According to HISS, W8Hg [I4/mmm] (+3.6% uniaxial strain along [001]) has a calculated band gap of 0.00 eV. According to HISS, Ti2Ni [I4/mmm] (+2.4% biaxial strain in the (001) plane, other dimensions held) has a N(E) within ~0.2 eV of E_F of 0.528 states/eV per atom, an average Fermi velocity of 5.059 10⁵ m/s, an E_strain of 18.08 meV/atom and a mean in-plane stress σ_∥ (positive = tensile) of 8.067 GPa. According to PBEsol on HSE06 bands + spin-orbit coupling, ScGaAl2N4 [P-42m] (-4.5% uniaxial strain along [001]) has an orientation-averaged electron mobility at room temperature of 293.7 cm²/Vs, an electron mobility along the stress direction at room temperature of 300.8 cm²/Vs and an average electron mobility perpendicular to the stress at room temperature of 290.2 cm²/Vs. According to PBEsol, Nb5Ag [Cmmm] has a N(E) within ~0.2 eV of E_F of 0.951 states/eV per atom. According to BEEF-vdW, HfSeTe [P6_3mc] has a N(E) within ~0.2 eV of E_F of 0.191 states/eV per atom. At the PBEsol level, Ca2Cu3Si [R-3m] (on the lattice of Ca2Ir3Si) shows a N(E) within ~0.2 eV of E_F of 0.396 states/eV per atom, a directionally averaged bare plasma frequency of 4.850 eV, a bare in-plane plasma frequency ω_p,ab of 4.327 eV, a Drude ħω_p (c-axis component) of 5.753 eV, a direction-averaged resistivity scaling figure of merit (ρ_0λ) of 14.61 10⁻¹⁶ Ω m² and an in-plane ρλ product of 17.00 10⁻¹⁶ Ω m². According to r²SCAN, Ti3Ta3C4N2 [P4mm] has a mean atomic volume of 10.5 Å³ per atom. At the HSE06 level, FrCs3Cl4 [Cmmm] shows an electron effective mass m* of 0.41 m_0. According to PBE0-1/3, copper indium telluride [Pmn2_1] has a calculated band gap of 1.42 eV. As measured, CuInTe2 (I-42d) has a band gap of 1.0 eV. At the TASK level, lithium platinate [C2/m] (at 15 GPa) shows a calculated direct gap E_g,dir of 2.798 eV. As measured, Li2PtO3 (C2/m) at ambient pressure has a band gap of 2.3 eV (UV-visible reflectance). According to vdW-DF-cx, SrBaNI [P-3m1] has a formation energy of -1.64 eV atom⁻¹. According to mBEEF, SrAu5Zn [I-4m2] has a calculated band gap of 0.00 eV.